DFT results

crystal; symmetry; system; theory; remark; result; experiment
Pb2InTaO6; P21/c; -; r²SCAN; -; E_form -2.08 eV atom⁻¹; -
Cs2NaAlBr6; Fm-3m; -; HSE; -; net magnetization 0.00 μB per atom; -
MnTcO3; R3c; -; HSE; -; "maximum magnetic moment on an individual atom 4.13 μB; magnetic polarization J 0.00 T"; -
K2ZnPdF6; P4/mmm; -; r²SCAN; -; computed E_gap 1.67 eV; -
VAl; Cmmm; spin polarization neglected; r²SCAN; -; E_form -0.28 eV atom⁻¹; -
NaLiIn2Sn2; P-4m2; -; r²SCAN; -; E_form -0.27 eV atom⁻¹; -
Mn4P2S; R-3m; -; r2SCAN+rVV10; -; E_form -0.66 eV atom⁻¹; -
NdYSnS; I4_1md; -; r2SCAN+rVV10; 4f moments left out; net magnetization 0.00 μB per atom; -
Hf7Sn3O20; P2/c; -; r2SCANh; -; E_form -3.22 eV atom⁻¹; -
Ti3Fe4Pd2Ga3; P-3m1; -; r²SCAN; -; "maximum magnetic moment on an individual atom 2.28 μB; magnetic polarization J 0.00 T; abs(P(EF)) 0.0 %; magnetic energy difference ΔE = E_other − EFM (lowest-energy other order) -15 meV per magnetic atom"; -
Ca2FeF6; Immm; -; r²SCAN; -; "ρ 3.70 g cm⁻³; atomisation energy per atom 5.13 eV atom⁻¹"; -
TlCaI2Br; Cmcm; -; vdW-DF-cx; -; E_form -1.37 eV atom⁻¹; -
sodium ozonide (NaO3); Imm2; -; r2SCAN+rVV10; -; average volume per atom 12.7 Å³/atom; volume 13.33 Å³/atom (diffraction)
LaPdPb; P-62m; -; r²SCAN; -; "ρ 10.00 g cm⁻³; energy relative to competing phases -59 meV atom⁻¹; atomisation energy per atom 4.48 eV atom⁻¹; Fermi-level density of states 0.31 per eV per atom"; -
potassium closo-dodecaborate (K2B12H12); Fm-3; -; r²SCAN; -; "ρ 1.24 g cm⁻³; energy relative to competing phases -101 meV atom⁻¹; atomisation energy per atom 4.41 eV atom⁻¹"; -
weberite-type La3TaO7; Cmcm; -; r2SCANh; -; net magnetization 0.00 μB per atom; -
YMn4In; F-43m; -; r²SCAN; -; E_form -0.11 eV atom⁻¹; -
PbAl2Te4; I422; -; HSE06 with spin-orbit coupling; -; "Eg,dir − Eg (HSE06+SOC) 0.09 eV; HSE06 energy gap without minus with spin-orbit interaction 0.82 eV"; -
Mn5NiGa3; C2/m; -; r²SCAN; -; "ρ 7.22 g cm⁻³; energy relative to competing phases 35 meV atom⁻¹; atomisation energy per atom 3.47 eV atom⁻¹; Fermi-level density of states 0.53 per eV per atom"; -
Bi2O3; Cmc21; -; HSE; -; computed minimum direct band gap 3.06 eV; Bi2O3 (β, tetragonal, P-421c): band gap 2.58 eV
GdPt2Si2; P4/nmm; -; r²SCAN; -; bulk modulus B 165 GPa; -
Mg(ClO4)2; P-3; -; vdW-DF-cx; -; "ρ 2.45 g cm⁻³; energy relative to competing phases 109 meV atom⁻¹"; Mg(ClO4)2 (P21/c): density 2.6 g/cm³ (anhydrous)
Pd(BF4)F3; P2/c; -; r²SCAN; -; E_form -1.99 eV atom⁻¹; -
KAu2As4; Fddd; spin polarization neglected; r²SCAN; -; "ρ 6.37 g cm⁻³; atomisation energy per atom 2.92 eV atom⁻¹; Fermi-level density of states 0.234 per eV per atom"; -
V14GaBi; F23; -; GGA-PBEsol; -; "ρ 7.49 g cm⁻³; Fermi-level density of states 1.36 per eV per atom"; -
PdSc6I10; P-1; -; r2SCAN+rVV10; -; average volume per atom 32.5 Å³/atom; -
Ag2Sr3O4Br2; I4/mmm; -; rev-vdW-DF2; -; average volume per atom 18.4 Å³/atom; -
Be2As2O7; Cmmm; -; HSE; -; computed minimum direct band gap 3.50 eV; -
Li2PbGeS4; I-42m; -; HSE; -; computed minimum direct band gap 3.10 eV; -
NaLiCuSb; F-43m; -; r²SCAN; -; net magnetization 0.00 μB per atom; -
Fe(OH)2; P-3m1; -; GGA-PBE; -; "maximum magnetic moment on an individual atom 3.43 μB; magnetic polarization J 0.00 T; magnetic energy difference ΔE = E_other − EFM (lowest-energy other order) -3 meV per magnetic atom"; ordered moment 3.5 μB (for Fe, 10 K, neutron powder diffraction)
LuSF; R-3m; -; DD-r2SCANH with spin-orbit coupling; -; computed E_gap 4.22 eV; -